DFT results

Calculations on LiLuCl4 (I41/a) with PET-MAD-S 1.6 (machine-learned potential) (remark: without LO-TO splitting) yield a highest optical phonon frequency at Γ of 358 cm⁻¹. With PBEsol, we obtain for Zn3P2O8 (Cmce) a CBM effective mass of 0.40 m₀. Calculations on Fe3PtNi4 intermetallic (C2/m) (biaxially strained by -1.5% in the (010) plane) with EAM (force field) yield a cell volume per atom of 11 Å³ per atom. Calculations on In5As2P2Sb (P1) (P1 configuration, 56% heteroatomic pairs) with MS1 yield a calculated energy gap of 0.2 eV. With PET-OMAD-S (machine-learned potential), we obtain for V2Re7 intermetallic (P-3m1) (biaxially strained by -1.6% in the (0001) plane) a strain energy per atom of 11.78 meV/atom and a half-trace of the in-plane stress tensor (compression negative) of -8.371 GPa. With EAM (force field), we obtain for L10 CoPt (P4/mmm) (+0.5% uniaxial strain along [001]) a cell volume per atom of 13 Å³ per atom. In experiments on unstrained CoPt (P4/mmm), the volume is 13.34 Å³/atom (diffraction). Calculations on SrGeN2O8 (C2/m) with HSE06 (remark: doubtful) yield a direction-averaged hole mass mh (harmonic mean) of 1.477 m₀. With PBEsol, we obtain for BaLaFeHfO6 (I-4) (remark: not the ground state) a ΔEf of -2.9 eV per atom. Calculations on a two-dimensional (2D) nanosheet of Tl2O (thallium oxide) with optB88-vdW yield a calculated energy gap of 1.1 eV. With r2SCAN, we obtain for Mn3Sn2 intermetallic (Pnma) (biaxially strained by -1.5% in the (001) plane) a density of states within about 0.4 eV of the Fermi energy of 0.640 states/eV per atom, a spin polarization P close to the Fermi level of -28.63 % and a maximum spin magnetic moment on a single atom of 3.242 Bohr magnetons. As measured, unstrained Mn3Sn2 (Pnma) has an ordered moment of 3 μB (powder, for Mn, neutron diffraction at low temperature). With HSE06, we obtain for Sr3MoO6 (strontium molybdenum oxide) (P21/c) (4 GPa) a calculated minimum direct band gap of 3.944 eV. With MACE-MPA-0 (machine-learned potential), we obtain for Sr2HfZrP4 (strontium hafnium zirconium phosphide) (Cmmm) (P2/m configuration, 62% heteroatomic pairs) a cell volume per atom of 23 Å³ per atom. Calculations on Cu2HgTiS4 (copper mercury titanium sulfide) (I-42m) with HSE06 yield a unit-cell edge length a of 5.515 Å, a c-axis lattice parameter of 10.73 Å, a theoretical density of 5.125 g/cm^3, an average nearest-neighbor distance ⟨dNN⟩ of 2.324 Å, a shortest Hg nearest-neighbour distance of 2.554 Å and a distance from Hg to its farthest first-shell neighbor of 2.554 Å. With PET-OMat-S (machine-learned potential), we obtain for CsNa2Bi intermetallic (R-3m) a ΔEf of -0.4 eV per atom. With r2SCAN, we obtain for RuCo intermetallic (Pmma) (in the RuIr lattice) a density of states within about 0.2 eV of the Fermi energy of 1.266 states/eV per atom, an average band velocity magnitude at EF of 2.740 10⁵ m/s, a spin polarization P close to the Fermi level of -12.58 % and a maximum spin magnetic moment on a single atom of 1.961 Bohr magnetons. With r2SCAN, we obtain for Zr12In2SnBi (Fm-3) (remark: doubtful: the average over energy may be far from the value at the Fermi level itself, and can even change the other way) a density of states within about 0.4 eV of the Fermi energy of 1.161 states/eV per atom.